DFT results

[BLYP] Co2TiSi in Fm-3m: average volume per atom = 12.3 Å³/atom
[r²SCANh] sodium β-alumina (NaAl11O17): average volume per atom = 10.5 Å³/atom; vs measured: volume 10.53 Å³/atom (diffraction)
[vdW-DF2] MnGeO3 in No. 61: average volume per atom = 13.2 Å³/atom; vs measured: volume 12.20 Å³/atom (diffraction)
[r²SCANh] wurtzite-stannite Cu2CdGeS4: average volume per atom = 19.8 Å³/atom; vs measured: volume 19.85 Å³/atom (diffraction)